Simulation summary

| Crystal | Symmetry | System | Method | Remark | Result | experiment |
|---|---|---|---|---|---|---|
| Al$_4$CaO$_8$Sr | Pm | - | SevenNet-0 (machine-learned potential) | - | incompressibility 139 GPa | - |
| Ga$_2$NSb | Pmc2$_1$ | under 8 GPa pressure | HSE06 hybrid DFT | - | calculated E$_{gap}$ 0.00 eV | - |
| LaLuMg$_3$Sc | I4/mmm | - | r2SCAN meta-GGA | - | DOS near E$_F$ (about ±0.4 eV) 0.998 states/eV per atom | - |
| Ga$_2$La | I4$_1$/amd | - | BEEF-vdW | - | mean atomic volume 24.3 A^3/atom | Ga2La (P6/mmm): volume = 23.72 Å³/atom (293 K, diffraction) |
| Al$_2$AsCuS$_2$ | I-4m2 | - | DD-r2SCANH | - | calculated E$_{gap}$ 2.34 eV | - |
| AgAuNa$_2$S$_2$ | P-6m2 | - | MACE-MPA-0 (machine-learned potential) | - | E$_{form}$ -0.55 eV/atom | - |
| BeCdS$_4$Zn$_2$ | P3m1 | - | DFT-LDA | - | m$_h$* (harmonic average over directions) 0.539 m₀ | - |
| SeSi$_2$TeZr$_2$ | P4mm | - | r2SCAN meta-GGA | - | DOS near E$_F$ (about ±0.2 eV) 0.132 states/eV per atom; G$_H$ 48.75 GPa; Hill Young's modulus E$_H$ 112.8 GPa; second-order elastic constant C$_{11}$ 211.0 GPa; second-order elastic constant C$_{12}$ 42.82 GPa; second-order elastic constant C$_{13}$ 32.28 GPa | - |
| BiK$_3$O$_9$Ta$_2$ | P-3m1 | +2.25% biaxial (0001) strain at constant perpendicular cell length | r2SCAN meta-GGA | doubtful: two programs disagree under PBEsol | elastic strain energy 16.37 meV/atom | - |
| CoSb$_2$ | I4/mcm | - | DFT (PBEsol) | - | DOS near E$_F$ (about ±0.2 eV) 0.850 states/eV per atom; second-order elastic constant C$_{11}$ 167.2 GPa; second-order elastic constant C$_{12}$ 92.88 GPa; second-order elastic constant C$_{13}$ 78.66 GPa; second-order elastic constant C$_{33}$ 160.3 GPa; second-order elastic constant C$_{44}$ -6.70 GPa | - |
| C$_3$Hf$_3$Mo$_2$Ti | P3m1 | - | MACE-MPA-0 (machine-learned potential) | - | incompressibility 177 GPa | - |
| GeNi$_2$PrSi | Cmcm | - | PET-OMat-S (machine-learned potential) | not the ground state | G$_H$ 54.88 GPa; Hill Young's modulus E$_H$ 142.4 GPa; Poisson's ratio ν$_H$ in the Hill approximation 0.298; v$_L$ (polycrystal) 5.142 km/s; polycrystalline shear wave velocity 2.760 km/s; θ$_D$ from elastic constants 360.0 K | - |
| BrIK$_4$O | I4mm | - | MGGAC | doubtful | m$_h$* (harmonic average over directions) 1.925 m₀ | - |
| Pd$_5$Pt$_3$Si$_4$ | I-42m | - | MACE-MPA-0 (machine-learned potential) | - | incompressibility 157 GPa | - |
| BeO | P4$_2$/mnm | -2% (110) biaxial strain | HSE06 hybrid DFT | - | calculated direct band gap 9.331 eV | unstrained BeO (wurtzite, P63mc): band gap = 10.6 eV |
| Al$_2$Cr$_7$ | P-3m1 | - | DFT-LDA | - | DOS near E$_F$ (about ±0.2 eV) 0.800 states/eV per atom | - |
| F$_8$OW$_2$ | C2/m | +2.4% (001) biaxial strain | r2SCAN+rVV10 | - | mean atomic volume 15.8 A^3/atom | - |
| Cs$_2$Mg$_2$O$_7$Si$_2$ | P-31m | - | B1WC | - | calculated direct band gap 6.071 eV | - |
| AgO$_2$Sc | P6$_3$/mmc | - | rVV10 | - | calculated E$_{gap}$ 2.26 eV | AgO2Sc (R-3m): optical gap = 3.8 eV (powder, diffuse reflectance) |
| Bi$_2$CaO$_6$Ti | R3 | - | PBEsol+U | - | conduction-band effective mass 0.87 m₀ | - |
| monoclinic Ga$_2$O$_3$ | - | -1% (001) biaxial strain | DFT-LDA | - | elastic strain energy 2.172 meV/atom; mean in-plane stress σ$_∥$ (positive = tensile) -3.292 GPa | - |
| Ag3As11 | Cm | - | PET-OMat-S (machine-learned potential) | - | min. optical phonon freq. at Γ (imag. as negative) 36.95 1/cm | - |
| Ta2CrFe | Fm-3m | (001)-plane biaxial strain: +2% | r2SCAN meta-GGA | - | crystal density 13.30 g/cm^3; mean nearest-neighbor separation 2.671 Å; shortest Ta–X distance (X in the first shell) 2.671 Å; maximum distance from Ta to its first-shell neighbors 2.671 Å; relative change in the (001) interplanar spacing -0.998 % | - |
| Cl$_6$PbPd | R-3m | - | DFT (PBEsol) | without LO-TO splitting | ω$_{max}$(Γ) 324 1/cm | - |
| alpha-C$_3$Mg$_2$ | - | -2.4% (001) biaxial strain | r2SCAN+rVV10 | - | elastic strain energy 9.490 meV/atom; mean in-plane stress σ$_∥$ (positive = tensile) -4.958 GPa | - |
| LiO | P-6m2 | - | HSE06 hybrid DFT | - | calculated E$_{gap}$ 3.94 eV | LiO (P63/mmc): optical gap = 3.0 eV (powder, 295 K, UV/Vis diffuse reflectance) |
| Au$_3$La$_4$Zn | P4/mmm | under 8 GPa pressure | r2SCAN meta-GGA | - | min. optical phonon freq. at Γ (imag. as negative) 34.75 1/cm | - |
| scheelite-type MoO$_4$Sr | - | +4.5% (100) biaxial strain | PET-MAD-S 1.6 (machine-learned potential) | - | mean atomic volume 15.3 A^3/atom | unstrained MoO4Sr (I41/a): volume = 14.71 Å³/atom (diffraction) |
| ordered Nb$_{0.5}$Ta$_{0.5}$Mo$_2$ | Cmm2 | - | OFR2 | - | calculated E$_{gap}$ 0.00 eV | - |
| PtS$_4$Sn | Imma | lattice fixed to that of SnPtSe$_4$ | evGW0@r2SCAN | - | calculated direct band gap 2.149 eV | - |
| Bi$_2$S$_2$Te | C2/m | +1.5% axial strain along [100] at fixed cross-section | rev-vdW-DF2 | - | min. optical phonon freq. at Γ (imag. as negative) 44.65 1/cm | - |
| KRbS$_5$ | Cm | - | r2SCAN meta-GGA | - | mean atomic volume 31.1 A^3/atom | - |